Simulation summary

compound & space group & measured & method & remark & result \\
\hline
rock-salt barium selenide & - & a = 6.6 Å (cubic, 298 K) & AM05 & - & lattice parameter a 6.585 Å \\
MoPt2-type VPt2 & Immm & a = 2.724 Å (X-ray powder diffraction, on the paper's own axes) & r2SCAN & - & lattice parameter a 2.739 Å; lattice parameter b 3.825 Å; lattice constant c 8.388 Å \\
cerium tritelluride & #63 & CeTe3 (Ama2): volume = 31.13 Å³/atom (diffraction) & vdW-DF-cx & - & V/N 30.0 Å3/atom \\
lacunar spinel GaNb4S8 & - & - & HSE06 & - & net spin moment 0.00 μB per atom \\
Heusler CuRh2Sn & - & volume = 14.51 Å³/atom (diffraction) & OFR2 & - & V/N 14.4 Å3/atom \\
P-phase sodium niobate & - & smallest direct gap = 4.45 eV (295 K, spectroscopic ellipsometry) & r2SCAN+D3 & - & computed lowest direct bandgap 2.94 eV \\
KCu3S2 & C2/m & - & B3LYP & it relaxed far from the starting structure & E_form -0.64 eV per atom \\
Mn3B4 (manganese boride) & #71 & formation enthalpy = -236.4 kJ/mol (orthorhombic, 298 K) & vdW-DF2 & - & E_form -0.25 eV per atom \\
B2 AlSc & #221 & - & revPBE & - & V/N 19.7 Å3/atom \\
C15 Cr2Nb & - & - & optB86b-vdW & - & net spin moment 0.00 μB per atom \\
Gd3Ga5O12 garnet & - & C44 = 90.3 GPa (garnet, single crystal, 293 K, sample labelled [110]) & revPBE+D3 & - & single-crystal elastic constant C33 255 GPa; single-crystal elastic constant C44 80.5 GPa; single-crystal elastic constant C66 80.5 GPa \\
B8Cd12Ge17O58 & #81 & a = 14.928, c = 4.697 Å (293 K, diffraction) & HSE06 & - & lattice parameter a 14.982 Å; lattice constant c 4.714 Å \\